compound, space group, case, method, remark, atomic volume [Å³ per atom], observed
rhombohedral Nb2CN, "R-3m, #166", -, PET-OMAD-S (machine-learned potential), -, 10.8, -
2H β-GaSe, -, -, LDA, -, 23.5, volume 24.24 Å³/atom (diffraction)
rhombohedral Mg2SSe, "R3m, #160", -, r2SCAN, -, 24.4, -
RuFe2Pd, P4/mmm, +0.75% biaxial strain in the (100) plane, PBEsol, not the ground state, 13.0, -
L21 Co2FeAl, -, -, EAM (force field), -, 12.2, -
trigonal InGaPSb, "P3m1, #156", -, PBEsol, -, 26.9, -
hexagonal delafossite YCuO2, -, under 3 GPa pressure, PBE, -, 15.2, -
cristobalite-type BPO4, "I-4, #82", -, r2SCAN, -, 10.5, volume 10.38 Å³/atom (diffraction)
tetragonal Pb2SiN4, "I-42d, #122", -, PET-MAD-S 1.6 (machine-learned potential), -, 14.1, -
monoclinic NaBiO2, "C2/c, #15", uniaxially strained by -1.5% along [001], PBE, -, 16.0, unstrained NaBiO2 (C2/c): volume 15.60 Å³/atom (diffraction)
tetragonal ErNbO4, "I-4m2, #119", -, PBEsol, -, 14.4, -
monoclinic YNbO4, "P2/c, #13", (010) in-plane biaxial strain of +2%, RPBE, -, 13.1, unstrained YNbO4 (C2/c): volume 12.22 Å³/atom (diffraction)
tetragonal Zn5Se2Te3, "I-4m2, #119", uniaxially strained by +3% along [001], PET-OMat-S+D3(BJ) (machine-learned potential), -, 26.1, -
Ge4SnS3Te2, I4mm, -, PBE, -, 25.2, -
VRh2Sn, I4/mmm, -0.5% biaxial strain in the (001) plane, PET-OMat-S (machine-learned potential), -, 15.4, unstrained VRh2Sn (I4/mmm): volume 15.04 Å³/atom (diffraction)
hexagonal K6ZnSe4, "P6_3mc, #186", under 1.5 GPa pressure, PET-MAD-S 1.6 (machine-learned potential), -, 30.2, -